DFT results

crystal, symmetry, method, result, experimental value
CuInVO5, P21/c, r2SCAN+U, copper 3d occupation number per atom 9.2; VBM-referenced center of mass of the occupied Cu 3d partial DOS -3.17 eV; indium 5s occupation number per atom 0.5; VBM-referenced center of mass of the occupied In 5s partial DOS -5.21 eV; indium 5p occupation number per atom 0.7; VBM-referenced center of mass of the occupied In 5p partial DOS -3.77 eV, -
La3Mg5, Cmmm, r2SCAN meta-GGA, modulus of rigidity 18.9 GPa; E 47.9 GPa; transverse contraction ratio 0.27; D_calc 3.76 g/cc; B 34.2 GPa; universal anisotropic index 3.0, -
La3FeC4, C2/m, r2SCAN meta-GGA, C–C nearest-neighbor distance 1.34 Å; minimum iron–carbon bond distance d_min 1.82 Å; minimum lanthanum–carbon bond distance d_min 2.61 Å, -
ZrCo4Rh, F-43m, r2SCAN meta-GGA, real permittivity ε′ at 633 nm -4.4; imaginary dielectric function ε2(633 nm) 20, -
In6Ge2IrO8, Fm-3m, r2SCAN meta-GGA, computed energy band gap 0.0 eV, -
Y2FeIrSi2, P-4m2, r2SCAN meta-GGA, net spin moment with SOC 0.10 μB per formula unit, -
CaPd3, Pm-3m, r2SCAN meta-GGA, R at λ = 450 nm 44 %; R at λ = 550 nm 52 %; R at λ = 633 nm 49 %; R at λ = 650 nm 52 %, -
Mg2Hg2RuO6, C2/m, r2SCAN meta-GGA, conduction-band density-of-states effective mass 2.1 mₑ; conduction-band effective DOS at 300 K 7.7e+19 per cm³; energy distance to the next-lowest conduction band with the same spin orientation 0.35 eV; mh 5.5 mₑ; mdh* 8.0 mₑ; effective density of states for holes at T = 300 K 5.7e+20 per cm³, -
CsTlIBr, R3m, r2SCAN+rVV10, mean Bader effective charge QB of Cs 0.81 e; mean Bader effective charge QB of Tl 0.64 e; mean Bader effective charge QB of I -0.69 e; mean Bader effective charge QB of Br -0.76 e, -
ordered Ba0.5Sr0.5O, P4/mmm, r2SCAN meta-GGA, m* of holes parallel to the (001) plane 0.67 mₑ; mh* along c 13 mₑ, -
Sr4N2S, Cmcm, r2SCAN meta-GGA, pressure derivative of the band gap 25.0 meV/GPa; computed band gap volume deformation potential -1.41 eV; computed dE_g^dir/d ln V -1.96 eV; B 56.4 GPa, -
KNaCuCl3, Cmcm, r2SCAN+SOC, spin splitting ΔEVB 0.00 meV; k-linear spin-splitting coefficient of the valence band 0.00 eV Å; magnitude of the conduction-band spin splitting 0.00 meV; conduction-band spin-splitting coefficient α 0.00 eV Å, -
Zr4InPN2, P-6m2, r2SCAN meta-GGA, principal component of the electric field gradient at the nitrogen site -0.10 ×10²¹ V/m²; EFG asymmetry parameter η at the N site 0.00; magnitude of CQ(N) 0.050 MHz; highest ν_NQR(N) 0.038 MHz, -
CsRh(HF2)F4, P-1, r2SCAN meta-GGA, formation energy from the elements -2.1 eV per atom, -
Y6AuIn5, Cmmm, r2SCAN meta-GGA, "plasma frequency ωp 2.86 eV; root-mean-square Fermi velocity 3.40 ×10⁵ m/s; figure of merit ρ0λ 23.8 ×10⁻¹⁶ Ω m²; lowest plasma frequency ωp 2.80 eV; ωp,max 2.90 eV; resistivity × MFP along the best axis 23.2 ×10⁻¹⁶ Ω m²", -
La4RuCd, F-43m, r2SCAN meta-GGA, cell volume per atom 30 Å³ per atom, -
Sr2Ag3InBi4, P-4m2, r2SCAN+rVV10, N(EF) including spin-orbit coupling 0.27 per eV per atom, -
Rb2Pd3ZrS6, Fmmm, r2SCAN meta-GGA, electron effective mass me* along the c direction 0.74 mₑ; electron effective mass along a 0.75 mₑ; electron effective mass along b 1.5 mₑ, -
Ag15InSn4, P4/mmm, r2SCAN meta-GGA, avg. Bader vol. (Ag) 18.3 Å^3; avg. Bader vol. (In) 18.5 Å^3; avg. Bader vol. (Sn) 20.7 Å^3, -
Lu2Cu(SO4)2(TeO3)2, P-1, r2SCAN+U, cell volume per atom 14 Å³ per atom, "volume = 13.99 Å³/atom (298 K, diffraction)"
BaPt2InSn, P4/nmm, r2SCAN meta-GGA, ρ × λ (worst axis) 53.1 ×10⁻¹⁶ Ω m², -
Y3Au4Al2, C2/m, r2SCAN meta-GGA, bulk modulus 100 GPa, -
La8RhCu2, C2/m, r2SCAN meta-GGA, spectral width of the hyperbolic regime 0.00 eV; interband ε2 averaged over 800–2500 nm 52, -
Mg2NiAg, P4/mmm, r2SCAN meta-GGA, principal component of the electric field gradient at the magnesium site 0.07 ×10²¹ V/m²; EFG asymmetry parameter η at the Mg site 0.00; magnitude of CQ(Mg) 0.350 MHz; highest ν_NQR(Mg) 0.105 MHz; principal component of the electric field gradient at the nickel site -0.94 ×10²¹ V/m²; EFG asymmetry parameter η at the Ni site 0.00, -